Compound; Space group; System; Functional; Remark; Result; measured
Mo2O2ICl7; P1; at 1 GPa; rev-vdW-DF2; -; mean electron mass 1.21 m_e; -
Cd6MnTe7; R3m, #160; -; MACE-MPA-0 (machine-learned potential); -; bulk modulus 35 GPa; -
NiTe2; R-3m, #166; -; rVV10; -; "density of states within about 0.2 eV of the Fermi level 0.673 states/eV per atom; mean Fermi velocity 4.371 10⁵ m/s"; -
KCaTa2O6; Fm-3m, #225; at the lattice parameters of KBaTa2O6; DFT (r2SCAN); -; bulk modulus 176 GPa; -
BaAl4; I4/mmm; -1.5% biaxial strain in the (001) plane; PBEsol+D3; -; volume 22.1 Å³/atom; -
KBaAgHfS4; P-42c, #112; -; DFT-PBEsol; -; energy of formation -1.29 eV/atom; -
C4H8N3O4As; P1, #1; at the lattice parameters of C4H8N3O4P; rVV10; -; theoretical smallest direct gap 3.345 eV; -
Bi6TeO12; R-3; -; SevenNet-l3i5 (machine-learned potential); -; "elastic constant C44 27.43 GPa; Poisson's ratio (Hill average) 0.344; longitudinal speed of sound in a polycrystal 3.764 km/s; transverse speed of sound in a polycrystal 1.835 km/s; elastic Debye temperature 244.7 K"; -
CsYMnCl6; P312; -; DFT (r2SCAN); -; net moment 0.56 μB/atom; -
YFeB; P4/nmm, #129; biaxially strained by +2% in the (001) plane; r²SCAN+rVV10; doubtful: it relaxed to a cell whose proportions differ from the given one's by over 8%; "density of states within about 0.2 eV of the Fermi level 0.607 states/eV per atom; spin polarisation near the Fermi level -28.21 %; largest spin moment on one atom 1.758 μB; energy relative to the unstrained cell 7.644 meV/atom; mean in-plane stress, positive in tension 4.108 GPa"; -
CrCoPt6; P4mm, #99; biaxially strained by -2% in the (001) plane; r²SCAN+rVV10; -; net moment 0.00 μB/atom; -
C10H14FeN4O12; P-1, #2; P = 8 GPa; r²SCAN+rVV10; doubtful: two programs disagree under rVV10; volume 7.2 Å³/atom; C10H14FeN4O12 (P-1) at ambient pressure: volume 9.23 Å³/atom (292 K, diffraction)
LaScAl2O6; P-3m1, #164; -; PBE0; -; theoretical band gap 5.81 eV; -
Li2CuIn; F-43m, #216; -; DFT (LDA); -; energy of formation -0.23 eV/atom; -
Zr2WTi2C5; R-3m; -; hybrid DFT (HSE06); -; volume 11.1 Å³/atom; -
Bi2Se2Te; R3m, #160; -; DFT (LDA); -; "energy relative to the Pm structure -30.28 meV/atom; shear modulus (Hill average) 26.90 GPa; Young's modulus (Hill average) 67.16 GPa; Poisson's ratio (Hill average) 0.248"; -
NbIr2Co; Cmcm, #63; -; DFT (LDA); doubtful: it includes the strain energy of another functional's geometry; energy of formation -0.52 eV/atom; -
Cs2MgGe; Cmcm, #63; at the lattice parameters of Cs2MgPb; hybrid DFT (HSE06); -; theoretical smallest direct gap 0.183 eV; -
C14H4S12; P-1, #2; biaxially strained by -1% in the (001) plane; r²SCAN+D3(BJ); -; "lattice constant a 6.098 Å; lattice constant b 6.318 Å; lattice constant c 12.34 Å; density 2.062 g/cm³; mean distance to the nearest neighbour 1.437 Å; shortest distance from H to its first shell of neighbours 1.083 Å"; -
C10H8As3O6Ta; C2; -; rVV10; -; volume 13.5 Å³/atom; -
Hg3ZnS2Se2; P3m1; -; LAK; doubtful: it includes the strain energy of another functional's geometry; energy of formation -0.24 eV/atom; -
NbMo7; P4/mmm, #123; P = 5 GPa; MS0; -; density of states within about 0.2 eV of the Fermi level 0.503 states/eV per atom; -
Ni12AlSi3; P4/mmm, #123; +4.5% [001] uniaxial strain, lateral dimensions fixed; DFT-PBEsol; -; theoretical band gap 0.00 eV; -
MnAu9Co2; P4/mmm, #123; -; PET-OMat-S (machine-learned potential); -; "shear modulus (Hill average) 20.02 GPa; Young's modulus (Hill average) 57.06 GPa; elastic constant C11 142.3 GPa; elastic constant C12 117.6 GPa; elastic constant C13 120.5 GPa; elastic constant C33 142.6 GPa"; -
ordered Cd0.6Zn0.4Se0.6Te0.2S0.2; Cm, #8; -; BEEF-vdW; -; mean electron mass 0.08 m_e; -
V4ZrS10; P-3m1, #164; -; TASK; -; net moment 0.27 μB/atom; -
Au2CuGa; P4/mmm; -; DFT-PBEsol; -; elastic Debye temperature 170.9 K; -
Y4GeBiSe2; P2/m, #10; -; PET-OMAD-S (machine-learned potential); -; volume 25.3 Å³/atom; -
CV2; P-3m1, #164; +2.4% strain applied along the [0001] axis; GFN1-xTB (tight binding); -; "energy relative to the unstrained cell 5.086 meV/atom; uniaxial stress, positive in tension 4.013 GPa"; -
HfTi5C4; P3m1; at 8 GPa; DFT-PBEsol; -; volume 11.9 Å³/atom; -
W5CoRu5Pt; Imm2; on the lattice of Nb5CoRu5Pt; r²SCAN+rVV10; -; "density of states within about 0.4 eV of the Fermi level 0.838 states/eV per atom; spin polarisation near the Fermi level 1.21 %; largest spin moment on one atom 1.804 μB"; -
UIr2; Fd-3m, #227; -; hybrid DFT (HSE06); -; net moment 0.58 μB/atom; -